Formula  Symmetry  Case  Theory  Remark  Result  measured
LiPVO₄  #63  -  PBE+U  -  cell length a 5.606 Å; unit-cell parameter b 8.497 Å; c-axis lattice parameter 6.188 Å  -
Gd₂AuSn₄  #115  under uniaxial strain of +2.4% in the [100] direction  SevenNet-l3i5 (machine-learned potential)  -  total energy per atom referenced to zero strain 1.401 meV/atom; axial stress under uniaxial loading (tensile positive) 0.722 GPa  -
trigonal Te  P3221  -  DFT-LDA  -  frequency of the lowest Γ-point optical mode (negative values denote imaginary frequencies) 81.51 1/cm  -
Mg₂SnSiO₆  #146  -  DFT (PBE)  -  cell length a 5.086 Å; c-axis lattice parameter 13.78 Å; mass density 4.702 g/cc; mean nearest-neighbour distance 1.898 Å; shortest center-to-vertex distance in the Sn coordination polyhedron 2.041 Å; distance from tin to the furthest atom in its first coordination sphere 2.139 Å  -
Ca₂FeSi₂O₇  #113  -  PBE+U  -  average volume per atom 13 Å3/atom  -
wurtzite AlN  P63mc  -  DFT (PBE)  -  modulus of rigidity (Hill average) 121.1 GPa; E_Hill 300.3 GPa; elastic stiffness constant C11 370.1 GPa; elastic stiffness constant C12 126.5 GPa; elastic stiffness constant C13 95.85 GPa  shear modulus 126 GPa (ceramic, hot-pressed), Young's modulus 350 GPa (hexagonal, ceramic, approximate), C11 410 GPa, C12 148.5 GPa (single crystal, ultrasonic pulse-echo), C13 99 GPa
AgCu₃O₂  #166  -  DFT (PBE)  -  E_f -0.3 eV atom⁻¹  -
GaVC₂  #160  -  MACE-MPA-0 (machine-learned potential)  -  elastic stiffness constant C44 47.90 GPa; ν (Hill average) 0.336; longitudinal wave velocity of the polycrystalline aggregate 6.979 km s⁻¹; isotropic aggregate VS 3.466 km s⁻¹; Debye temperature derived from elastic moduli 505.1 K  -
RbCuMnS₂  #119  (100) in-plane biaxial strain of -1%  DFT (PBEsol)  -  average electron effective mass 0.84 m_e  -
spinel cadmium gallium oxide  #227  -  DFT (PBEsol)  -  average volume per atom 12 Å3/atom  -
Sr2SnTiO6  P4/mmm  started as P4/mmm  DFT (PBE)  doubtful: it includes the strain energy of another functional's geometry  E_f -2.6 eV atom⁻¹  -
layered α-lithium aluminium oxide  -  ε_biax = +1% in the (0001) plane, all other strains zero  DFT (PBEsol)  -  mean nearest-neighbour distance 1.974 Å; shortest center-to-vertex distance in the Li coordination polyhedron 2.118 Å; distance from lithium to the furthest atom in its first coordination sphere 2.118 Å  -
Sc₂H₃Br₃  #155  -  SevenNet-0+D3(BJ) (machine-learned potential)  -  average volume per atom 16 Å3/atom  -
InB₂N₃  #36  (100) in-plane biaxial strain of +1.5%  PET-OMAD-S (machine-learned potential)  -  average volume per atom 8 Å3/atom  -
cubic perovskite SrNbO₃  #221  -  DFT (PBE)  -  average volume per atom 13 Å3/atom  SrNbO3 (Pnma): volume 13.07 Å³/atom (diffraction)
wurtzite AlSb  P63mc  +1.5% shear strain between [1-100] and [0001]  B3LYP  -  calculated bandgap 2.2 eV  unstrained AlSb (F-43m): band gap 1.6 eV (300 K)
Al₆Te₂Se₃S  #8  -  HSE06@PBE  -  calculated lowest direct bandgap 1.893 eV  -
TiSnS₂Se₂  #156  -  r2SCAN+D3(BJ)  -  average volume per atom 23 Å3/atom  -
KBiTi₂O₆  #225  at p = 8 GPa  DFT (PBE)  -  average electron effective mass 0.29 m_e  -
zinc-blende ZnS  F-43m  -  r2SCAN meta-GGA  doubtful: it includes the strain energy of another functional's geometry  ΔE relative to R3m -0.75 meV/atom  -
HfZrCl8  P2  +3% biaxial strain in the (001) plane  PET-OMAD-S+D3(BJ) (machine-learned potential)  -  average volume per atom 27 Å3/atom  -
SnReS3Se  P3m1  +2.4% uniaxial strain along [0001]  PBE+D3(BJ)  -  DOS near EF (about ±0.2 eV) 0.508 states/eV per atom; total energy per atom referenced to zero strain 1.246 meV/atom; axial stress under uniaxial loading (tensile positive) 0.940 GPa  -
P₂Te₃  #62  -  PBE+D3(BJ)  -  average volume per atom 26 Å3/atom  -
In5GaAs6  Cm  +3.6% biaxial strain in the (001) plane, other dimensions held  DFT (PBE)  -  total energy per atom referenced to zero strain 25.47 meV/atom; average in-plane normal stress (+ tensile, − compressive) 3.666 GPa  -